Crystal & Space group & System & Method & Result & expt. \\
\hline
rock-salt silver bromide & Fm-3m & P21/m starting geometry & PET-OMAD-S (machine-learned potential) & isotropic shear modulus μ (Hill approximation) 9.47 GPa; Young's modulus (Voigt–Reuss–Hill average) 26.73 GPa; relative energy (rocksalt phase = 0) -0.32 meV/atom; VRH Poisson's ratio 0.412; polycrystalline longitudinal sound velocity 3.048 km/s; S-wave velocity of the polycrystalline material 1.178 km/s & shear modulus 8.78 GPa (rock salt, single crystal, 300 K, Hill average of measured single-crystal constants, ultrasonic pulse), Young's modulus 25.3 GPa, Poisson's ratio 0.399 (rock salt, single crystal, 300 K, Hill average of measured single-crystal constants, ultrasonic pulse), longitudinal speed of sound 3.06 km/s (low temperature, LA phonon velocity near zone centre) \\
CaMg$_{2}$Sb$_{2}$ & P-3m1 & uniaxial [11-20] strain of +1%, laterally clamped & TASK & computed smallest direct gap 3.008 eV & - \\
TiW & Pm-3m & -0.5% isotropic strain within the (001) plane & DFT-PBEsol & near-Fermi-level density of states (DOS, window half-width ≈ 0.2 eV) 1.610 states/eV per atom; average electron speed at the Fermi level 4.599 10⁵ m/s; E$_{strain}$ 0.677 meV/atom; mean in-plane stress σ$_{∥}$ (positive = tensile) -0.965 GPa & - \\
ordered Si$_{0.5}$Ge$_{0.5}$ & I2$_{1}$2$_{1}$2$_{1}$ & - & DFT-r2SCAN & S-wave velocity of the polycrystalline material 4.010 km/s; θ$_{D}$ from elastic constants 475.3 K & - \\
Al$_{2}$InN$_{5}$Sc$_{2}$ & R-3m & - & PET-MAD-S 1.6 (machine-learned potential) & compression modulus 221 GPa & - \\
21R-silicon carbide & - & +0.8% isotropic strain within the (0001) plane & DFT-PBE & atomic volume 10.6 Å^3/atom & unstrained SiC (P3m1): volume 10.34 Å³/atom (diffraction) \\
Hf$_{3}$O$_{8}$Si & Immm & uniaxially strained by -0.8% along [010] & SevenNet-0 (machine-learned potential) & atomic volume 11.4 Å^3/atom & - \\
rubidium selenide & P6$_{3}$/mmc & pressurized to 0.5 GPa & DFT-PBE & hole effective mass m$_{h}$* harmonically averaged over directions 0.611 m0 & - \\